DFT results

At the r²SCAN level, trigonal NiCu3Mg2 (P-3m1) shows a volume of 13.7 Å³ per atom.
At the PET-OMat-S (machine-learned potential) level, hexagonal InGaO3 (P6_3/mmc) shows a volume of 12.0 Å³ per atom. As measured, InGaO3 (P63/mmc) has a volume of 11.42 Å³/atom (diffraction).
At the PET-OMat-S (machine-learned potential) level, Cu2ZnGeS2Te2 (Fmm2) (at 4 GPa) shows a volume of 21.9 Å³ per atom.
At the MS1 level, CaMg2PAs (Cm) shows a volume of 22.7 Å³ per atom.
According to SevenNet-0 (machine-learned potential), rhombohedral Sn2AsS (R-3m) has a volume of 24.4 Å³ per atom.
According to r²SCAN, cubic Ba2ZrPbO6 (Fm-3m) (uniaxial strain ε = +0.5% along [111]) has a volume of 15.3 Å³ per atom.
According to PET-MAD-S 1.6 (machine-learned potential), cubic HfAgCuIn (F-43m) has a volume of 17.5 Å³ per atom.
According to optB88-vdW, InGaP2 (Cmmm) has a volume of 24.8 Å³ per atom.
According to PBE0, orthorhombic LiHS (Ama2) has a volume of 15.7 Å³ per atom. Experiment gives LiHS (Ama2) a volume of 15.90 Å³/atom (diffraction).
According to Stillinger-Weber (force field), rhombohedral Hg2Zn3S5 (R3m) has a volume of 21.8 Å³ per atom.
At the HSEsol level, tetragonal Cu3AgCl4 (I-42m) shows a volume of 20.6 Å³ per atom.
At the r²SCAN level, monoclinic BaCuScSe3 (P2_1/m) shows a volume of 25.1 Å³ per atom.